crystal; symmetry; case; theory; remark; result; lab value
CdZnTe2; R3m; -; bond-order (force field); -; volume 30.7 A^3/atom; -
Au₂AlBC₂; P6̄m2, No. 187; -; PBE; -; density of states within about 0.2 eV of the Fermi energy 0.224 states/eV per atom; -
alpha-quartz SiO2; P3121; +1.2% biaxial strain in the (0001) plane; PBEsol; -; "wavenumber of the lowest-lying optical phonon at the Brillouin zone centre (negative if imaginary) 113.4 cm-1; ε_∞ (isotropic average) 2.450; directionally averaged long-wavelength refractive index 1.565; linear birefringence (e-ray index minus o-ray index) 0.006"; "unstrained SiO2 (quartz, P3121): refractive index = 1.544 (optical frequencies), size of the birefringence = 0.009 (amethyst quartz); unstrained SiO2 (α-quartz, P3121): electronic permittivity = 2.4"
Na2InBC2; P-6m2; -; PBEsol; doubtful; volume 14.8 A^3/atom; -
ordered Sn₀.₃₇₅Si₀.₆₂₅; R3m, No. 160; (0001) in-plane biaxial strain of +2.4%, no out-of-plane cell relaxation; LDA; doubtful; total energy per atom referenced to zero strain 14.32 meV/atom; -
PtAgCu₃; Cm, No. 8; -; PBE; -; "cell parameter a 9.139 angstrom; cell length b 2.816 angstrom; c-axis length 6.636 angstrom; mass per unit volume 11.75 g/cm3; average distance from each atom to its closest neighbor 2.577 angstrom; conventional unit cell angle β 125.2 °"; -
Ga3SbAs2; I-4m2; -; CHGNet 0.3.0 (machine-learned potential); -; volume 25.7 A^3/atom; -
PbSi₄CGe₄; Imm2, No. 44; (001) biaxial strain, ε = +3%; r2SCAN; -; "longest C–X distance (X = first-shell neighbor) 2.114 angstrom; (001) out-of-plane strain -2.619 %"; -
cubic double perovskite BYNO; -; (001) biaxial strain, ε = -0.75%; r2SCAN; -; "mass per unit volume 6.131 g/cm3; average distance from each atom to its closest neighbor 2.208 angstrom; minimum distance from Ba to its nearest neighbors 2.971 angstrom; longest Ba–X distance (X = first-shell neighbor) 2.988 angstrom; (001) out-of-plane strain 0.394 %"; unstrained Ba2YNbO6 (Fm-3m): density = 6.11 g/cm³
Sb3AsSe3; R3m; -2.4% uniaxial strain along [1-100]; LDA; doubtful; m_h* (harmonic average over directions) 0.648 mₑ; -
LaIrGe₃; I4mm, No. 107; (001) in-plane biaxial strain of +2%, no out-of-plane cell relaxation; PBEsol; -; "density of states within about 0.2 eV of the Fermi energy 0.325 states/eV per atom; total energy per atom referenced to zero strain 12.03 meV/atom; average of the two in-plane principal stresses (tension taken as positive) 4.815 GPa"; -
zinc-blende mercury selenide; F4̄3m, No. 216; -; PBE; -; "Voigt–Reuss–Hill shear modulus 13.71 GPa; Young's modulus (Voigt–Reuss–Hill average) 37.18 GPa; c11 52.68 GPa; c12 38.20 GPa; c44 20.99 GPa; ν_VRH 0.356"; shear modulus = 14.8 GPa (isotropic average of measured elastic constants), C11 = 69 GPa (0 K, 10 MHz ultrasonic pulse-echo), C12 = 43.07 GPa (300 K, 10 MHz ultrasonic pulse-echo), C44 = 22 GPa (single crystal, 298 K), Poisson's ratio = 0.361 (isotropic average of measured elastic constants)
LiScO2; P41212; -; PBEsol; -; "m_h* (harmonic average over directions) 4.799 mₑ; Voigt–Reuss–Hill shear modulus 19.71 GPa; Young's modulus (Voigt–Reuss–Hill average) 54.08 GPa; c11 74.80 GPa; c12 67.56 GPa"; -
Mg2Zn2STe3; Pmm2; -; PET-OMat-S (machine-learned potential); without LO-TO splitting; ω_max(Γ) 326 cm-1; -
Hf₆AlSiC₄; P6̄m2, No. 187; -; MACE-MPA-0 (machine-learned potential); -; "c44 124.3 GPa; ν_VRH 0.232; polycrystalline longitudinal sound velocity 5.678 km/s; transverse elastic wave velocity in the polycrystal 3.356 km/s; θ_D^el 449.5 K"; -
ZrSi₅Ge₆; P3m1, No. 156; -; PBEsol; -; enthalpy of formation 0.12 eV atom⁻¹; -
ordered W₀.₇₅Mo₀.₂₅O₃; Pmm2, No. 25; (001) biaxial strain, ε = -0.8%; PBEsol; -; "cell parameter a 5.258 angstrom; cell length b 10.52 angstrom; c-axis length 3.990 angstrom; mass per unit volume 6.315 g/cm3; average distance from each atom to its closest neighbor 1.810 angstrom; minimum distance from W to its nearest neighbors 1.746 angstrom"; -
YbC₆; P6₃/mmc, No. 194; -; PBEsol; doubtful; c-axis length 8.722 angstrom; a = 4.32, c = 9.207 Å (powder X-ray diffraction)
RuPdPt₂Ge₄; Pm, No. 6; -; SevenNet-0 (machine-learned potential); -; wavenumber of the lowest-lying optical phonon at the Brillouin zone centre (negative if imaginary) 44.43 cm-1; -
AlGaP₂Se₈; C2, No. 5; -; LDA; -; electron effective mass m* 0.58 mₑ; -
cubic strontium titanate; -; +1.5% [001] uniaxial strain; PBE; -; volume 12.3 A^3/atom; unstrained SrTiO3 (Pm-3m): volume = 11.85 Å³/atom (diffraction)
GaP (gallium phosphide); -; (110) biaxial strain, ε = -2%; GFN1-xTB (tight binding); -; wavenumber of the lowest-lying optical phonon at the Brillouin zone centre (negative if imaginary) 305.5 cm-1; -
Hg₂CrO₄; -; freestanding sheet, fixed Hg₂MoO₄ cell; r2SCAN; doubtful; E_vac − E_VBM 7.69 eV; -
Al₆N₅Sb; Cm, No. 8; -; PBE; -; enthalpy of formation -0.77 eV atom⁻¹; -
Cu₂AlSe₂; I4/mmm, No. 139; -; PW91; -; enthalpy of formation -0.06 eV atom⁻¹; -
Li₈ZrO₆; R3̄, No. 148; at 9 gigapascals; PBE0@PBE; -; computed direct band gap 8.141 eV; -
In; I4/mmm; -; PBE; -; volume 27.5 A^3/atom; volume = 25.49 Å³/atom (diffraction)
PbO (lead(II) oxide); Pmn2₁, No. 31; (010) biaxial strain, ε = -0.8%; LDA; doubtful; volume 17.6 A^3/atom; unstrained PbO (P4/nmm): volume = 19.65 Å³/atom (30 K, diffraction)
TiO2; Fm-3m; on the lattice of ZrO2; PBE+U; -; electron effective mass m* 0.92 mₑ; unstrained TiO2 (anatase, I41/amd): electron mass = 1 m_e (smallest effective mass, slightly oxygen-deficient)
GaN (gallium nitride); -; (112̄0) biaxial strain, ε = -1.2%; GW (G0W0@PBE); -; computed energy gap 2.87 eV; unstrained GaN (wurtzite, P63mc): band gap = 3.39 eV (298 K)
Co₂PBi; P6̄m2, No. 187; fixed Co₂PSb cell; PBEsol; -; "density of states within about 0.2 eV of the Fermi energy 0.682 states/eV per atom; mean Fermi speed 4.355 10⁵ m/s"; -
Au3Cu5Sb8; P-3m1; -; vdW-DF-cx; -; density of states within about 0.4 eV of the Fermi energy 0.428 states/eV per atom; -